DFT results

We ran SevenNet-l3i5 (machine-learned potential) on NaCl-type HfC and found that its V/N is 13 Å^3/atom. We ran DFT-PBEsol on Sn2Si5C5 [No. 8] and found that its V/N is 18 Å^3/atom. When Sr6Ca3La5 [No. 6] is calculated with DFT-PBEsol, the V/N is 42 Å^3/atom. When Ba2ZrTiO6 [No. 225] is calculated with MACE-MPA-0 (machine-learned potential), the V/N is 14 Å^3/atom. We ran PET-OMat-S (machine-learned potential) on RuSe2 [Pa-3] and found that its V/N is 18 Å^3/atom. Experiment gives RuSe2 (Pa-3) a volume of 17.42 Å³/atom (diffraction). We ran PBE+D3(BJ) on CdSn5O6 [No. 25] and found that its V/N is 17 Å^3/atom. When NaTl [Pm-3m] is calculated with MACE-MPA-0 (machine-learned potential), the V/N is 29 Å^3/atom. In experiments on NaTl (Fd-3m), the volume is 26.19 Å³/atom (diffraction). We ran rigid-ion Morse (force field) on TiSiO4 [No. 13] (remark: doubtful: it relaxed to a cell whose proportions differ from the given one's by over 8%) and found that its V/N is 10 Å^3/atom. We ran optB88-vdW on Al3InSb2Bi2 [No. 42] and found that its V/N is 30 Å^3/atom. When SnSSe [P63mc] is calculated with PET-OMat-S+D3(BJ) (machine-learned potential), the V/N is 24 Å^3/atom. When Sn2S3Te [No. 166] is calculated with DFT-PBEsol, the V/N is 25 Å^3/atom. We ran DFT (r2SCAN) on InN and found that its V/N is 16 Å^3/atom. Measurements on it find a volume of 15.39 Å³/atom (diffraction). When Ti [No. 63] is calculated with DFT-PBEsol, the V/N is 17 Å^3/atom. Experiment gives Ti (P63/mmc) a volume of 17.66 Å³/atom (diffraction). When W2MoSi6 [No. 12] is calculated with DFT-PBE, the V/N is 14 Å^3/atom. We ran MACE-MPA-0 (machine-learned potential) on D019 Mg3Cd and found that its V/N is 22 Å^3/atom. When WPtNi [No. 44] is calculated with DFT-PBEsol, the V/N is 14 Å^3/atom.